First-principles data

| Formula | Space group | Case | observed | Method | Result |
|---|---|---|---|---|---|
| cubic perovskite SrCoO₃ | - | - | saturation moment per atom = 0.5 μB (cubic perovskite) | DFT-r2SCAN | net magnetization 0.60 μB per atom |
| Ba1 Mg1 Mo1 O5 | P1̄ | - | - | DFT-r2SCAN | atomic volume 15.5 Å^3/atom |
| Bi2 Sb2 Se5 Te1 | P2₁/m | - | - | r²SCAN+rVV10 | ΔE_f -0.32 eV per atom |
| SrCdInSb2 | R-3m | (10-17) surface | - | r²SCAN+rVV10 | VBM depth below vacuum 3.87 eV |